At the r²SCAN level, tetragonal Cr₃B₂ (space group P4/mbm, no. 127) (no spin) shows a cell volume per atom of 8.8 Å³/atom.
In the lab, NiNb3S6 (P6322) shows a volume of 17.12 Å³/atom (diffraction). At the r²SCAN level, hexagonal NiNb₃S₆ (space group P6₃22, no. 182) shows a cell volume per atom of 17.4 Å³/atom.
In the lab, TlCdBr3 (Pnma) shows a volume of 29.86 Å³/atom (diffraction). According to r²SCAN, orthorhombic TlCdBr₃ (space group Pnma, no. 62) has a cell volume per atom of 30.6 Å³/atom.
At the r²SCAN level, RhPt3Si8 (space group Pm-3m) shows a cell volume per atom of 15.7 Å³/atom.
Measurements on PbSb2O6 (P-31m) find a volume of 14.49 Å³/atom (diffraction). According to HSE06, rosiaite (lead metaantimonate) has a cell volume per atom of 14.8 Å³/atom.
According to r²SCAN, monoclinic Na₅BiO₅ (space group C2/m, no. 12) has a cell volume per atom of 13.7 Å³/atom.
According to r2SCAN+rVV10, orthorhombic Ca₅Sn₂As₆ (space group Pbam, no. 55) has a cell volume per atom of 25.4 Å³/atom.
According to r²SCAN, tetragonal Sc₃Ge₂ (space group P4/mbm, no. 127) has a cell volume per atom of 20.0 Å³/atom.
At the r²SCAN level, monoclinic NaCaFeReO₆ (space group P2₁, no. 4) shows a cell volume per atom of 11.2 Å³/atom.
Experimentally, Ag2MoO4 (Fd-3m) has a volume of 14.45 Å³/atom (298 K, diffraction). At the r²SCAN level, triclinic silver orthomolybdate (Ag₂MoO₄) (space group P1̄, no. 2) shows a cell volume per atom of 14.2 Å³/atom.
According to r²SCAN, monoclinic ScInS₃ (space group C2/m, no. 12) has a cell volume per atom of 22.6 Å³/atom.
Measurements on InSb (F-43m) find a volume of 33.85 Å³/atom (diffraction). At the LDA level, zinc-blende indium monoantimonide shows a cell volume per atom of 33.5 Å³/atom.
According to r²SCAN, orthorhombic lutetium molybdate (Lu₂Mo₃O₁₂) (space group Pbcn, no. 60) has a cell volume per atom of 19.9 Å³/atom.
According to LDA, hexagonal yttrium hexacyanocobaltate(III) (YCo(CN)₆) (space group P6₃/mmc, no. 194) has a cell volume per atom of 21.1 Å³/atom.
At the r2SCAN+rVV10 level, hexagonal Lu₃PdAl₃Ge₂ (space group P6̄2m, no. 189) shows a cell volume per atom of 18.5 Å³/atom.
At the r2SCAN+rVV10 level, Ba3OsN3 (space group P63/m) shows a cell volume per atom of 22.9 Å³/atom.